First-principles data

cubic BiRhS in P2$_{1}$3 | PBEsol (remark: doubtful: two programs disagree under PBEsol) | cell volume per atom: 19 Å^3/atom
rhombohedral ordered PbSnS$_{1.5}$Se$_{0.5}$ in R-3m | r²SCAN | cell volume per atom: 26 Å^3/atom
chalcopyrite CuAlS2 in I-42d | PBEsol | cell volume per atom: 18 Å^3/atom [experiment: volume = 18.57 Å³/atom (diffraction)]
huanzalaite (magnesium tungstate) | PBEsol | cell volume per atom: 11 Å^3/atom [experiment: volume = 11.00 Å³/atom (diffraction)]
Cu3BiS4 in P-43m | SOGGA | cell volume per atom: 19 Å^3/atom
CaScCu2Si2 in P-3m1 | HSE06 | cell volume per atom: 18 Å^3/atom
LiCdBO3 in P-1 | r²SCAN | cell volume per atom: 11 Å^3/atom [experiment: volume = 10.99 Å³/atom (diffraction)]
tetragonal ordered K$_{0.5}$Na$_{0.5}$CdBi in P4mm | AM05 | cell volume per atom: 32 Å^3/atom